Simulation summary

Formula; Space group; Case; lab value; Functional; Remark; Result
monoclinic ordered Ba2PI0.5Br0.5; P2/m, #10; -; -; DFT (PBEsol); doubtful; static dielectric constant 15.1
Ag5Sn; R32; +3.6% biaxial strain in the (10-10) plane, other dimensions held; -; DFT (PBEsol); -; "density of states within about 0.2 eV of the Fermi level 0.275 states/eV per atom; energy relative to the unstrained cell 29.67 meV/atom; mean in-plane stress, positive in tension 6.773 GPa"
rhombohedral Pb3CdSe3Te; R3m, #160; -; -; SevenNet-l3i5 (machine-learned potential); -; "shear modulus (Hill average) 5.82 GPa; Young's modulus (Hill average) 15.89 GPa; elastic constant C11 42.75 GPa; elastic constant C12 32.00 GPa; elastic constant C13 11.62 GPa; elastic constant C33 16.58 GPa"
WAs2; C2/m; +2% uniaxial strain along [010]; -; PET-OMat-S (machine-learned potential); -; lowest optical phonon at the zone centre (negative if imaginary) 121.1 cm⁻¹
güggenite (Cu2MgO3); -; -; volume 9.94 Å³/atom (diffraction); r2SCAN meta-GGA; -; volume 10.0 Å³ per atom
rhombohedral B2NP; R3m, #160; +4.5% biaxial strain in the (10-10) plane; -; PBE0; -; theoretical band gap 1.36 eV
tetragonal BaO2; I4/mmm, #139; -; -; HSE06@PBE; -; theoretical smallest direct gap 3.888 eV
tetragonal PdPt2; I4/mmm, #139; -; -; optB88-vdW; -; volume 15.6 Å³ per atom
cubic AlCuNiTi; F-43m, #216; -1% biaxial strain in the (001) plane; -; r2SCAN meta-GGA; -; theoretical band gap 0.00 eV
orthorhombic LiScBaSSe2; Cmcm, #63; +1% biaxial strain in the (100) plane; -; r2SCAN meta-GGA; without LO-TO splitting; highest zone-center phonon frequency 434 cm⁻¹
rhombohedral SnPd2Au2Sb; R3m, #160; on the lattice of Au2In2SnSb; -; DFT (PBEsol); -; resistivity times mean free path, ρλ (along c) 25.68 10⁻¹⁶ Ω m²
cubic Zn2AgZr; Fm-3m, #225; -; -; DFT (PBEsol); -; theoretical band gap 0.00 eV
tetragonal Zn2CuY3; P4/mmm, #123; -; -; HISS; -; volume 22.6 Å³ per atom
monoclinic MoTaHf2S4Se4; C2/m, #12; -; -; r2SCAN+D3(BJ); not the ground state; formation energy -1.25 eV per atom
epsilon-Mn4N; -; +0.5% uniaxial strain along [001]; unstrained Mn4N (perovskite type, Pm-3m): ordered moment 3.85 μB (for Mn, Mn(e) site, antiparallel to Mn(f)); DFT (PBEsol); doubtful; "density of states within about 0.2 eV of the Fermi level 0.938 states/eV per atom; spin polarisation near the Fermi level 60.83 %; largest spin moment on one atom 3.067 μB; energy relative to the unstrained cell 0.113 meV/atom; uniaxial stress, positive in tension 1.327 GPa"
ZrRuIrSi2; I-4m2; -; -; DFT (PBEsol); -; volume 15.3 Å³ per atom